HSE03 run on NaCl-type tin selenide, (110) slab, 14.7 Å film finished: computed band gap = 0.0 eV [measured: bulk SnSe (orthorhombic GeS type, Pnma): band gap = 0.9 eV]
PET-MAD-S 1.6 (machine-learned potential) run on GaRbF4 (I-4m2), (100) slab, 14.8 Å film finished: surface energy σ = 0.1 J/m²
EAM (force field) run on Ag3Ni2 (C2/m) finished: modulus of rigidity (Hill average) = 34.45 GPa, isotropic Young's modulus in the Voigt–Reuss–Hill (VRH) scheme = 93.84 GPa
GGA-PBEsol run on Al2InAs3 (P3m1), neutral missing As atom (next to 3 Al and 1 In), 54-atom cell, from the pure elements (remark: doubtful) finished: defect formation enthalpy ΔHf = 3.3 eV
LDA run on Zn3CdMgSe5 (Imm2) finished: average electron effective mass = 0.09 mₑ
r2SCAN+D3(BJ) run on Zr3Si (P42/n), (100) surface, 10.9 Å film finished: work function φ = 3.5 eV
PBE+D3 run on GaAlIn2S6 (R3) finished: atomic volume = 20 Å3/atom
PET-OMAD-S+D3(BJ) (machine-learned potential) run on aluminum tantalate (C2/m), (110) slab, 3.6 Å film finished: surface energy σ = 1.1 J/m²
vdW-DF-C09 run on NiCu (C2/m), (100) surface, 4.0 Å film finished: work function φ = 5.2 eV
PET-OMAD-S (machine-learned potential) run on TaZr3C4 (Pm-3m) finished: heat of formation = -0.9 eV per atom
PET-MAD-S 1.6 (machine-learned potential) run on In2H2ClF3 (Fmmm) finished: bulk modulus B = 66 GPa
GGA-PBEsol run on PtCo, (110)-oriented film, about 11 Å thick, with Pd for the outermost Pt finished: work function φ = 4.9 eV
MEAM (force field) run on delta-titanium nitride, (001) slab, 10.5 Å film finished: surface energy σ = 2.3 J/m²
AM05 run on HfNF (F-43m), (110) slab, 12.7 Å film finished: E_vac − E_CBM = 1.5 eV
GGA-PBE run on ZrTaC2 (P4/mmm), neutral Ta vacancy, 32-atom cell finished: avg. 1NN radial relaxation around the defect (+ outward, − inward) = 0.118 Å, largest displacement magnitude among host-lattice atoms = 0.153 Å
PBE+D3(BJ) run on Cd2SSe (P3m1), (11-20) slab, 8.6 Å film (remark: doubtful: it includes the strain energy of another functional's geometry) finished: surface energy σ = 0.4 J/m²
GGA-PBE run on L11 CuPt, (11-20) slab, 4.1 Å film finished: computed band gap = 0.0 eV
GGA-PBEsol run on Nb (Im-3m) finished: unit cell dimension a = 3.268 Å, crystallographic density Dx = 8.841 g/cm3, mean nearest-neighbour (NN) spacing = 2.830 Å, shortest interatomic distance d_min = 2.830 Å [measured: a = 3.301 Å (bcc, 298 K), density = 8.6 g/cm³ (wire)]
r²SCAN run on ZnCdSe2 (R3m), (11-20) slab, 6.2 Å film finished: E_vac − E_CBM = 3.8 eV
GGA-PBE run on rock salt magnesium oxide finished: unit cell dimension a = 4.254 Å, crystallographic density Dx = 3.478 g/cm3, mean nearest-neighbour (NN) spacing = 2.127 Å, shortest interatomic distance d_min = 2.127 Å [measured: a = 4.213 Å (bulk), density = 3.5 g/cm³ (pore-free)]
SCAN run on SnZn4GeSi2N8 (P1) (remark: doubtful: it includes the strain energy of another functional's geometry) finished: heat of formation = -0.6 eV per atom
GGA-PBEsol run on Ge5C3 (P-43m) finished: unit cell dimension a = 4.869 Å
LDA run on GeSi3O8 (Cmmm), neutral missing Si atom (site 2 of 2), 24-atom cell, from the pure elements (remark: doubtful: it includes the strain energy of another functional's geometry) finished: defect formation enthalpy ΔHf = 14.9 eV
GGA-PBE run on Sn3TeSe5, 2D sheet (remark: doubtful: the cell and its end members may not have kept one structure) finished: mixing energy relative to isostructural SnTe2 and SnSe2 sheets = 6.118 meV per atom
PET-MAD-S 1.6 (machine-learned potential) run on Y3ThN4 (Pm-3m) finished: modulus of rigidity (Hill average) = 105.7 GPa, isotropic Young's modulus in the Voigt–Reuss–Hill (VRH) scheme = 255.6 GPa, maximum phonon frequency at Γ (simulation cell) = 368.5 cm-1, energy of mixing ΔE_mix (reference states: ThN and YN, both in space group Fm-3m) = 21.95 meV per atom, ν_VRH = 0.209, aggregate compressional wave velocity VP = 6.200 km s⁻¹
GGA-PBEsol run on NiAs-type chromium antimonide (P6_3/mmc), (11-20) slab, 8.0 Å film finished: net spin moment = 1.5 μB/atom
PBE+D3(BJ) run on ZrSSe (P6_3mc), 2D sheet, 4 layers finished: mean nearest-neighbour (NN) spacing = 2.613 Å, out-of-plane distance between the outermost atoms = 21.83 Å, average interlayer spacing = 6.190 Å
GGA-PBEsol run on Mo2W3Si10 (Fmmm) finished: heat of formation = -0.5 eV per atom
r²SCAN run on Cd2AgCCl (Pm), neutral native Cl interstitial, 30-atom cell (remark: doubtful: the moment doesn't fit the electron count, so bands are partly filled on this k-mesh) finished: net spin magnetisation per cell = 0.778 Bohr magnetons, maximum atom-resolved spin moment = 0.095 Bohr magnetons
SevenNet-0 (machine-learned potential) run on magnesium germanium arsenide (I-42d), (110) slab, 4.2 Å film finished: surface energy σ = 0.4 J/m²
revPBE+D3 run on InAlB6N4P4 (Pm) (remark: doubtful: it includes the strain energy of another functional's geometry) finished: energy of mixing ΔE_mix (reference states: InB3N2P2 and AlB3N2P2, both in space group P21/m) = 13.68 meV per atom
GGA-PBEsol run on sylvite (potassium chloride), (001) slab, 9.3 Å film finished: computed band gap = 5.0 eV [measured: bulk KCl (Fm-3m): band gap = 8.7 eV]